DFT results

Within r2SCAN meta-GGA, AlW2C (#194) is found to have a shear modulus of 76 GPa and a Young's modulus of 202 GPa. Within r2SCAN meta-GGA, Gd3B2O6F3 (2 0 -1) (#15) is found to have an E_surf of 0.92 J m-2. CaB4 (P4/mbm) was studied in r2SCAN meta-GGA, where its ρ equals 2.65 g/cm³, its signed distance to the hull of all other phases (positive above) equals -19 meV per atom, its energy of cohesion equals 5.84 eV/atom and its electronic density of states at the Fermi level N(EF) equals 0.13 per eV per atom. Measurements on InPS4 (I-4) find a band gap of 3.44 eV. Within HSE06 hybrid DFT, InPS4 (#82) is found to have a theoretical energy band gap of 3.51 eV. Within r²SCAN+rVV10, Mo (#229) is found to have a net magnetic moment μ of 0.00 Bohr magnetons per atom. Within r²SCAN+U, FeCd7Cu16O32 (#82) is found to have a shear modulus of 57 GPa and a Young's modulus of 152 GPa. Within r2SCAN meta-GGA, the (205) surface of FeCo4Ni8 (C2/m) is found to have a work function of 4.72 eV. Within RPBE, AlMn8Zr2Hf (0 0 1) (#8) (slab: large) (remark: relaxed again to a volume 9% smaller than its try's) is found to have an adsorption energy of atomic oxygen at the GGA-RPBE level of -2.41 eV.